Calculated properties

MnRe2O8 (space group P-3m1), +1% biaxial strain in the (0001) plane by OFR2 (remark: not the ground state) => magnetization M 0.5 Bohr magnetons per atom
triclinic C12H12Br2Cl2AuN2 (space group P-1) by MVS => DOS near E_F (about ±0.4 eV) 0.091 states/eV per atom
orthorhombic RhNi3Ag2 (space group Amm2) by PBEsol => calculated bandgap energy 0.0 eV
NaLiCuF6 (space group P-31c) by PBEsol => formation energy per atom -1.9 eV per atom
monoclinic C2H9N11O8 (space group C2/c), at a pressure of 1.5 GPa by HSE06+D3(BJ) => volume 9 Å³ per atom; vs measured: C2H9N11O8 (C2/c) at ambient pressure: volume 9.38 Å³/atom (250 K, diffraction)
monoclinic Ni3AlZn2Ga (space group C2/m), -0.8% equibiaxial strain in (010) by vdW-DF-cx => DOS near E_F (about ±0.2 eV) 0.499 states/eV per atom
monoclinic ZnGa2SnN4 (space group Pm) by SOGGA11 => harmonic average of the effective mass of holes over crystal directions 0.294 m0, VRH shear modulus G 75.82 GPa, VRH Young's modulus 197.6 GPa, Poisson's ratio (Hill) 0.303, v_L (polycrystal) 6.497 km/s
ZrCo3Ge4 (space group Pm) by MACE-MPA-0 (machine-learned potential) => volume 15 Å³ per atom
orthorhombic BaPbSn2O6 (space group Pmm2) by TPSS (remark: doubtful) => harmonic average of the effective mass of holes over crystal directions 1.323 m0
Ti3Ga (space group I4/mmm) by LDA (VWN) => DOS near E_F (about ±0.2 eV) 0.964 states/eV per atom, mean Fermi velocity ⟨v_F⟩ 2.497 10⁵ m/s
monoclinic C6H4N2O (space group P21/c), at a pressure of 1 GPa by HSE06+D3 => volume 10 Å³ per atom; vs measured: C6H4N2O (P21/c) at ambient pressure: volume 10.66 Å³/atom (295 K, diffraction)
orthorhombic Pb3O4 (space group Pbam), at a pressure of 3 GPa by HISS => m_e* 0.47 m0
MnFe3 (space group P63/mmc) by MEAM (force field) (remark: without LO-TO splitting) => maximum zone-center phonon frequency (no LO-TO splitting) 249 1/cm
rhombohedral CdScPS (space group R3m), lattice fixed to that of CdInPS by B3LYP => calculated direct band gap 3.448 eV
delafossite CuGaO2 (space group R-3m), +1.12% shear deformation between [1-100] and [0001] by PBEsol+D3 (remark: doubtful) => harmonic average of the effective mass of holes over crystal directions 0.983 m0
triclinic C10H10Cl2HgN6O2 (space group P-1), at a pressure of 4.5 GPa by HSE06+D3(BJ) => calculated direct band gap 3.125 eV, harmonic average of the effective mass of holes over crystal directions 1.351 m0
hexagonal SiO2 (space group P6322), -3% [1-100] uniaxial strain by PBEsol (remark: doubtful: the cell's symmetry or starting geometry may have kept it from a lower structure) => harmonic average of the effective mass of holes over crystal directions 1.684 m0, ΔE vs. the undeformed cell 3.579 meV per atom
NiAs-type PtBi (space group P63/mmc) by TM => DOS near E_F (about ±0.2 eV) 0.467 states/eV per atom, mean Fermi velocity ⟨v_F⟩ 8.946 10⁵ m/s
Cu8Ga (space group I4/mmm), +2% uniaxial strain along [001] by r²SCAN => DOS near E_F (about ±0.2 eV) 0.302 states/eV per atom, ΔE vs. the undeformed cell 0.877 meV per atom, uniaxial stress (+ tensile, − compressive) 1.252 GPa
tetragonal Nb12MoW3 (space group I4/mmm), (001) in-plane biaxial strain of +1%, no out-of-plane cell relaxation by PBEsol+DMFT => largest long-lived d-shell local moment in the paramagnetic state 0.135 μB, largest instantaneous d-shell magnetic moment 1.771 μB, quasiparticle mass renormalization 1.093
tetragonal CdHg2ZnTe4 (space group P-4m2) by r²SCAN => harmonic average of the effective mass of holes over crystal directions 0.083 m0, VRH shear modulus G 15.79 GPa, VRH Young's modulus 42.15 GPa, elastic stiffness coefficient c11 67.80 GPa, elastic stiffness coefficient c12 23.05 GPa
orthorhombic InAl2As3 (space group Imm2), +1% [001] uniaxial strain by r²SCAN => m_e* 0.10 m0
monoclinic HfTiSSe2Te (space group Pm) by SCAN+rVV10 (remark: doubtful: the cell's symmetry or starting geometry may have kept it from a lower structure) => DOS near E_F (about ±0.2 eV) 0.176 states/eV per atom
LiMgBN2 (space group I-4m2) by HSEsol => m_e* 0.48 m0